compound & symmetry & system & functional & remark & result & measured \\
\hline
Na7O2Cl3 & Immm & - & HSE06 & - & computed band gap 3.4 eV & - \\
Ge5 Ni31 Si7 & P321 & - & PBEsol & - & volume 11 Å³/atom & - \\
ThAlGeSi & P-3m1 & (0001) surface & r2SCAN & - & barrier to splitting gaseous H2 in r2SCAN 0.92 eV; transition-state energy for splitting H2 in r2SCAN 0.92 eV; energy of H2's fragments side by side in r2SCAN -0.61 eV & - \\
barium beryllium oxide BaBe$_3$O$_4$ & P6$_3$22 & - & GW (G0W0 from r2SCAN) & - & computed band gap 6.7 eV & - \\
ε-Ti2N & P42/mnm & compare: elements & PBE & - & volume in PBE 12.40 Å³ per atom; formation energy in PBE -1.319 eV per atom & volume = 12.37 Å³/atom (diffraction), formation enthalpy = -397.4 kJ/mol (handbook value quoted as experimental) \\
Al$_{23}$Ga$_{22}$B$_3$N$_{48}$ doped with carbon & - & - & VASP (PBEsol, Makov-Payne) & - & (+/−) depth -0.154 eV; correlation energy U 0.407 eV & - \\
ThNi$_2$ intermetallic & P6/mmm & (10$\bar{1}$2) surface, NSP calculation & r2SCAN+rVV10 & - & surface energy 1.8 J/m2 & - \\
Mg$_3$Rh$_8$In$_4$Sn$_3$ intermetallic & Cmmm & - & r2SCAN & - & formation energy -0.5 eV/atom & - \\
Si(111) surface with 2/3 ML F and 1/3 ML CN at a strain of +2% & - & - & PBEsol & - & grafting energy -0.530 eV per site & - \\
ZnTe grown at 700 °C and anion share 0.2 with P and S doping concentrations of 10^17.5 and 10^17.5 cm⁻³ & - & - & VASP (PBEsol) & an upper limit & log10 of the compensating charge per cm³ 12 & - \\
Nb-doped WSe$_2$ (10^19.9 cm⁻³) grown at 900 °C with an anion share of 0.6 & - & - & VASP (PBEsol with hybrid band edges) & - & log10 of the holes per cm³ 19.13; log10 of the solubility per cm³ 20.69; supersaturation -0.491 eV & - \\
alpha-gold monoselenide & C2/m & - & r2SCAN+rVV10 & - & volume 23 Å³/atom & volume = 23.11 Å³/atom (diffraction) \\